Simulation summary

| Compound | Symmetry | Case | measured | Functional | Remark | Calculated E_gap [eV] |
|---|---|---|---|---|---|---|
| Hf3TiN4 | I4/mmm | - | - | LDA | - | 0.00 |
| BaMgZrTiO6 | F-43m | - | - | PBE+U | - | 1.34 |
| Ge5SiN8 | R-3m | (11-20) in-plane biaxial strain of +2.25% | - | LDA | - | 1.52 |
| NbFe6Ge6 | P6/mmm | ferromagnetically ordered | - | PBE | - | 0.00 |
| perovskite-type GdRh3B | - | [001] axis strained uniaxially by -2.4% | unstrained GdRh3B (Pm-3m): band gap 0 eV (metallic, no gap) | PBE | - | 0.00 |
| MgCdZn2S4 | Amm2 | (010) in-plane biaxial strain of +3.6%, no out-of-plane cell relaxation | - | HSE06@PBE | - | 2.61 |
| Pb6SSe5 | C2/m | - | - | PBE | - | 0.44 |
| Pb2CuTeO6 | I4/m | (001) in-plane biaxial strain of +1% | - | HSE06 | - | 2.66 |
| W3MoS4Se4 | Pm | - | - | PBE | - | 0.74 |
| AlBN2 | P3m1 | - | - | GW (G0W0@PBE) | - | 5.58 |
| Mg2Cd2S3Se | Cmmm | (010) in-plane biaxial strain of +2%, no out-of-plane cell relaxation | - | PBEsol | - | 0.00 |
| PbSiP2 | R3m | +0.8% biaxial strain in the (0001) plane | - | HSE06 | - | 0.84 |
| Mg2CdZnS4 | R-3m | - | - | mBJ | - | 2.69 |
| SnMoS4 | P-6m2 | - | - | GW (G0W0@LDA) | - | 0.43 |
| zirconium titanate | P21/m | - | ZrTiO4 (alloy, Pbcn): band gap 3.65 eV (diffuse reflectance at room temperature) | LDA | doubtful: the cell's symmetry or starting geometry may have kept it from a lower structure | 2.97 |
| Ba2ZrTiO6 | P4/mmm | - | Ba2ZrTiO6 (alloy, Pm-3m): band gap 3.3 eV (diffuse reflectance) | PBEsol | - | 2.18 |
| Y2TaNbO8 | P2 | at 8 GPa | - | PBEsol | - | 3.59 |
| SrPbZrTiO6 | P4mm | +3% uniaxial strain along [001] | - | GW (G0W0@PBE) | - | 3.62 |
| NbMoS4 | P-6m2 | +1% uniaxial strain along [11-20] | - | GFN1-xTB (tight binding) | - | 0.00 |
| rock-salt lithium chloride | - | under 6 GPa | LiCl (NaCl structure, Fm-3m) at ambient pressure: band gap 9.4 eV | PBE0 | - | 9.41 |
| CoPd | P4/mmm | (001) in-plane biaxial strain of -1% | unstrained Pd0.5Co0.5 (alloy): band gap 0 eV (metallic, no gap) | PBEsol | - | 0.00 |
| Y2InGaO6 | R3 | under 8 GPa | - | PBE0@PBE | - | 5.45 |
| Y3Sc3FeSb2 | Amm2 | [010] axis strained uniaxially by +1% | - | r2SCAN | - | 0.00 |
| tantalum pentoxide | Pmm2 | - | Ta2O5 (phase not stated): band gap 4.2 eV (300 K) | PBE0@PBE | - | 4.47 |
| rock-salt calcium sulfide | Fm-3m | - | band gap 4.41 eV | WC | - | 2.26 |
| HfMoN2 | P-6m2 | (11-20) in-plane biaxial strain of +1% | - | optB88-vdW | - | 0.00 |
| alpha-cristobalite silica | P41212 | +2.25% shear deformation between [110] and [001] | unstrained SiO2 (phase not stated): band gap 9.0 eV (indirect) | r²SCANh | - | 7.13 |
| La2CrMnS6 | Fm-3m | - | - | PBEsol | - | 0.00 |
| LiAgTe | F-43m | - | - | HSE06 | - | 1.64 |
| PbSiCSn | - | 2D sheet | - | PBE | - | 0.00 |
| MoSSe | P63mc | - | MoSSe (Janus 1H monolayer, P3m1): optical gap 1.75 eV (monolayer, 77 K, photoluminescence) | PBE0@PBE | - | 1.79 |
| W2CrO9 | P-3m1 | - | - | PBEsol | - | 0.00 |